Calculations on BaCaCu2P2 (P-3m1, trigonal) with r²SCAN yield a crystal density of 4.906 g/cm³, an average nearest-neighbor distance ⟨d_NN⟩ of 2.637 Å, a length of lattice vector a of 4.097 Å, a lattice constant c of 8.534 Å and an average distance from the Cu site to its 3 nearest neighbors of 2.365 Å.
Calculations on BaPt2BAs (I4mm) with HSEsol yield a theoretical band-gap energy of 0.0 eV.
Calculations on Li2IrSb (F-43m) with GGA-PBEsol yield an intrinsic resistivity at 300 K of 18 μΩ·cm.
Calculations on Ca4AsP11 (P1) (+2% biaxial strain in the (100) plane) with r²SCAN yield a lowest ω_opt(Γ) (< 0 if imaginary) of 53.48 1/cm, an ε_∞ (isotropic average) of 9.092 and a direction-averaged n(0) of 3.015.
Calculations on CaFeO4 (I4_1/a, tetragonal) with GGA-PBEsol (remark: without LO-TO splitting) yield an ω_max(Γ) of 859 1/cm.
With optB86b-vdW, we obtain for Zr2FeIn (P4/mmm) a near-Fermi-level density of states (DOS, window half-width ≈ 0.2 eV) of 0.805 states/eV per atom, a degree of spin polarisation around E_F of 26.22 % and a largest on-site spin moment of 1.038 μB.
With r2SCAN+D3(BJ)-ATM, we obtain for BaSnSb2O8 (P-3m1, trigonal) (remark: without LO-TO splitting) an ω_max(Γ) of 927 1/cm.
Calculations on As3PS6 (Pm, monoclinic) with LDA yield a CBM effective mass of 0.27 m₀.
Calculations on GaPOS3 (P1) (+1.2% uniaxial strain along [001]) with r2SCAN+rVV10 yield a total energy per atom referenced to zero strain of 0.290 meV/atom and a uniaxial stress σ (positive in tension) of 0.379 GPa.
Calculations on MgRh2 (Fd-3m) with GGA-PBEsol yield a Poisson's ratio from the Hill-averaged bulk and shear moduli of 0.329, a speed of sound (longitudinal, polycrystalline) of 5.603 km/s, a transverse acoustic velocity v_T in polycrystalline form of 2.832 km/s and a Debye temperature from elastic constants of 378.0 K.
Calculations on TiMoPtAl5 (Pmm2, orthorhombic) with PET-OMat-S (machine-learned potential) yield a volume per atom of 15 Å3/atom.
Calculations on SrAuP (P-6m2) with r²SCAN yield a heat of formation of -1.0 eV/atom.
With GGA-PBEsol, we obtain for SrMgS2O8 (P-3m1, trigonal) a CBM effective mass of 0.52 m₀.
Calculations on Ru5PdSi4 (P4/mmm, tetragonal) with GGA-PBEsol yield a heat of formation of -0.5 eV/atom.
With HSE06, we obtain for Mg2ScAu (P4mm, tetragonal) (remark: doubtful) an average electron speed at the Fermi level of 7.146 10⁵ m/s.
Calculations on Mg2Y2ZnAu3 (I4mm, tetragonal) with HSE12s yield a near-Fermi-level density of states (DOS, window half-width ≈ 0.2 eV) of 0.404 states/eV per atom.
In experiments on ZnTe (F-43m), the volume is 28.22 Å³/atom (diffraction). Calculations on rock-salt ZnTe with OFR2 yield a volume per atom of 23 Å3/atom.
With WC, we obtain for Ti2SnO6 (P-31m, trigonal) a heat of formation of -2.6 eV/atom.
Calculations on SnSi5 (P3m1, trigonal) (+3% biaxial (0001) strain at constant perpendicular cell length) with GFN1-xTB (tight binding) yield a total energy per atom referenced to zero strain of 20.25 meV/atom and a mean in-plane stress (negative in compression) of 4.134 GPa.
Calculations on IBrCl2 (P-1) (at 2 GPa) with MACE-MPA-0+D3(BJ) (machine-learned potential) yield a lowest ω_opt(Γ) (< 0 if imaginary) of 52.46 1/cm.
With GGA-PBEsol, we obtain for Ba2AlNbO6 (P4/mmm, tetragonal) a G_VRH of 110.4 GPa, a Young's modulus (Voigt–Reuss–Hill average) of 271.9 GPa, a Poisson's ratio from the Hill-averaged bulk and shear moduli of 0.232, a speed of sound (longitudinal, polycrystalline) of 7.014 km/s and a transverse acoustic velocity v_T in polycrystalline form of 4.146 km/s.
Calculations on MnAg2 (P4/nmm, tetragonal) with r²SCAN (remark: not the ground state) yield a bulk modulus K of 69 GPa.
With EAM (force field), we obtain for Mo3Cu (P2/m, monoclinic) a bulk modulus K of 176 GPa.
Calculations on SrAlN (P4/nmm, tetragonal) with MACE-MPA-0 (machine-learned potential) yield a heat of formation of -0.7 eV/atom.
Calculations on Sc2C (R-3m, rhombohedral) with r²SCAN yield a Debye temperature from elastic constants of 510.1 K.
Calculations on Li2Ga2Se3Te (C2, monoclinic) with GGA-PBEsol yield a lowest ω_opt(Γ) (< 0 if imaginary) of 59.37 1/cm, an ε_∞ (isotropic average) of 6.496 and a direction-averaged n(0) of 2.549.
With B3LYP, we obtain for Mg4HgZnTe6 (P3m1, trigonal) (remark: without LO-TO splitting) an ω_max(Γ) of 271 1/cm.
With MGGAC, we obtain for In3AlN2As2 (R3m) a near-Fermi-level density of states (DOS, window half-width ≈ 0.2 eV) of 0.086 states/eV per atom.
Calculations on ScIr2Al3 (P6/mmm) (on the lattice of YIr2Al3) with r²SCAN yield a near-Fermi-level density of states (DOS, window half-width ≈ 0.2 eV) of 0.539 states/eV per atom, a free-carrier plasma energy averaged over all directions of 5.019 eV, a free-carrier plasma energy in the ab plane of 3.767 eV, an unscreened plasma frequency along c of 6.870 eV, a direction-averaged ρλ of 12.15 10⁻¹⁶ Ω m² and an in-plane ρ_0 × λ (⊥ c) of 15.30 10⁻¹⁶ Ω m².
With GGA-PBEsol, we obtain for Ga3AlAs4 (R3m, rhombohedral) a volume per atom of 23 Å3/atom.
Calculations on CdZn3Se4 (P-4m2, tetragonal) ((110) in-plane biaxial strain of +1.5%) with HSE06 yield a perpendicular strain ε_⊥ along the (110) normal of -1.854 %.
Calculations on BaRu2Cd (R-3m, rhombohedral) with GGA-PBEsol yield a volume per atom of 25 Å3/atom.